DFT results

crystal & symmetry & system & functional & remark & calculated E_g [eV] & observed \\
\hline
InGaP₂ & P4̄m2 & on the lattice of InGaAs2 & DFT-PBE & doubtful: the gap is so narrow that the bands may be crossed or inverted & 0.0 & unstrained InGaP2 (alloy, F-43m): band gap = 1.9 eV (295 K) \\